## K2Li2SSe [P4mm, No. 99]
PET-MAD-S 1.6 (machine-learned potential) results
shear modulus (Hill average): 16.23 GPa
Young's modulus (Hill average): 40.52 GPa
elastic constant C11: 54.65 GPa
elastic constant C12: 10.34 GPa
elastic constant C13: 18.50 GPa
elastic constant C33: 38.29 GPa

## Ba2BiTaO6 [R-3, No. 148], pressurized to 20 GPa
DFT-r2SCAN results
remark: doubtful: two programs disagree under PBEsol
static permittivity: 36

## InGa3P2Sb2 [C2, No. 5]
PBEsol+D3(BJ) results
remark: doubtful: it includes the strain energy of another functional's geometry
energy of mixing from In2PSb and Ga2PSb in the I-42d structure: 6.872 meV/atom

## double perovskite Ba2MgMoO6
DFT-HSE06 results
calculated smallest direct gap: 3.617 eV
observed: band gap = 2.7 eV (powder, diffuse reflectance)

## Li2CuAsS4 [I-42m]
PBEsol+D3+SOC results
remark: doubtful
hole mass (harmonic mean over directions): 1.197 m_e

## Eu2Cu2In [Immm, No. 71]
DFT-PBEsol results
remark: without LO-TO splitting
top optical phonon: 169 cm⁻¹

## Li2SiS3 [Cmc21, No. 36], pressurized to 8 GPa
r2SCAN+D3(BJ) results
remark: without LO-TO splitting
top optical phonon: 642 cm⁻¹

## Mg2Pb4S5Se [Pmm2]
DFT-r2SCAN results
mean electron mass: 0.27 electron masses